Experimentally, BaTi4O9 (Pmmn) has a band gap of 3.7 eV.
Task: estimate the DFT-HSE06 result for BaTi4O9 (space group P4/n).
Answer: computed band gap 4.84 eV

Q: What does DFT-HSE06 give for Na$_2$PO$_3$ (space group C2/m)?
A: The computed band gap is 5.91 eV.

Task: estimate the HSE06+D3 result for LiHgI$_3$ (space group Cmc2$_1$).
Answer: computed band gap 2.69 eV

Task: estimate the DFT-r2SCAN result for La$_2$GeS (space group I4$_1$/amd).
Answer: computed band gap 0.00 eV

Q: What does DFT-HSE06 give for Mg2PtO4 (space group P4322)?
A: The computed band gap is 3.73 eV.

Task: estimate the DD-r2SCANH result for KMgBO$_3$ (space group P2$_1$3).
Answer: computed band gap 8.81 eV

Q: What does DFT-HSE06 give for PbGe$_2$O$_6$ (space group P$\bar{3}$1m)?
A: The computed band gap is 1.65 eV.

Task: estimate the DFT-r2SCAN result for BaIr$_2$Ga$_2$ (space group P4/nmm).
Answer: computed band gap 0.00 eV

Q: What does DFT-r2SCAN give for Ta$_3$V$_2$B$_6$ (space group Cmmm)?
A: The computed band gap is 0.00 eV.

Experimentally, Cd0.5Zn0.5S0.5Se0.5 (wurtzite, P63mc) has a band gap of 2.43 eV (film, 300 K, optical transmission).
Q: What does DFT-HSE06 give for CdZnSeS (space group R3m)?
A: The computed band gap is 2.19 eV.

Q: What does DFT-r2SCAN give for CaThNb$_2$O$_8$ (space group C2)?
A: The computed band gap is 4.24 eV.

Experimentally, BaGa2SiS6 (alloy, R3) has a band gap of 3.75 eV.
Q: What does an optimally tuned hybrid with spin-orbit coupling give for BaGa$_2$SiS$_6$ (space group P1)?
A: The computed band gap is 4.44 eV.